| crystal | space group | system | observed | method | remark | result |
|---|---|---|---|---|---|---|
| Ga<sub>2</sub>PAs | Cm | +0.8% uniaxial strain along [001] | - | GFN1-xTB (tight binding) | - | energy relative to the unstrained structure 0.362 meV atom⁻¹; axial stress under uniaxial loading (tensile positive) 0.633 GPa |
| Sr3AlNbO7 | I4mm | - | - | DFT (PBEsol) | - | V/N 13 Å3/atom |
| PbBi<sub>2</sub>Te<sub>4</sub> | I-4m2 | - | PbBi2Te4 (R-3m): formation enthalpy = -150 kJ/mol | r2SCAN meta-GGA | doubtful: it includes the strain energy of another functional's geometry | formation energy per atom -0.2 eV/atom |
| LaScAl2O6 | Imm2 | - | - | revTPSS | - | V/N 10 Å3/atom |
| MoWSe<sub>6</sub> | P4mm | - | - | DFT (PBE) | doubtful | N(E) within ~0.2 eV of E<sub>F</sub> 0.324 states/eV per atom |
| Mn<sub>2</sub>CoO<sub>3</sub> | P-3m1 | - | - | DFT (PBE) | - | V/N 10 Å3/atom |
| Cd<sub>2</sub>ZnS<sub>3</sub> | Imm2 | at 3 GPa | - | DFT (PBE) | - | softest optical mode frequency at q = 0 (negative if unstable) 45.56 cm⁻¹; ⟨ε<sub>∞</sub>⟩ 6.090; directionally averaged long-wavelength refractive index 2.468 |
| FeZn<sub>13</sub> | C2/m | +2% biaxial strain in the (001) plane | unstrained FeZn13 (C2/m): volume = 14.66 Å³/atom (293 K, diffraction) | DFT (PBE) | - | V/N 15 Å3/atom |
| Zn2AsF | R3m | at 5 GPa | - | r2SCAN meta-GGA | - | V/N 15 Å3/atom |
| MgZn<sub>2</sub>O<sub>3</sub> | Imm2 | - | - | rigid-ion Morse (force field) | - | energy per atom referenced to the Cm-ordered phase with 39% unlike pairs -0.321 meV atom⁻¹ |
| TiTaRu2 | Fm-3m | - | - | PET-MAD-S 1.6 (machine-learned potential) | - | Voigt–Reuss–Hill shear modulus 84.55 GPa; VRH Young's modulus 217.3 GPa; elastic constant C<sub>11</sub> 271.4 GPa; elastic constant C<sub>12</sub> 117.1 GPa; elastic constant C<sub>44</sub> 89.88 GPa; Voigt-Reuss-Hill Poisson ratio ν<sub>VRH</sub> 0.285 |
| SnCSi<sub>2</sub>O<sub>8</sub> | C2 | -0.75% biaxial strain in the (001) plane | - | PBEsol0 | - | calculated band-gap energy 5.4 eV |
| InSbO2Se2 | Cmmm | on the lattice of InSbO2S2 | - | DFT (PBE) | - | N(E) within ~0.2 eV of E<sub>F</sub> 0.281 states/eV per atom |
| Ge<sub>4</sub>S<sub>2</sub>SeTe | Cm | -1.5% uniaxial strain along [001] | - | HSE06@PBE | - | calculated lowest direct band-gap energy E<sub>dir</sub> 0.626 eV |
| HfTiGeSi3 | C2 | -1% uniaxial strain along [100] | - | DFT (PBEsol) | - | lattice parameter a 4.888 Å; b 8.451 Å; c 5.019 Å; density 7.023 g/cc; average nearest-neighbour interatomic distance 2.594 Å; min. Ge–1NN distance 2.589 Å |
| Fe2PdPt3Ni2 | Pmmm | - | - | LAK | - | N(E) within ~0.2 eV of E<sub>F</sub> 0.516 states/eV per atom; spin polarisation near the Fermi level -51.94 %; largest single-site spin moment (m<sub>max</sub>) 3.481 μB |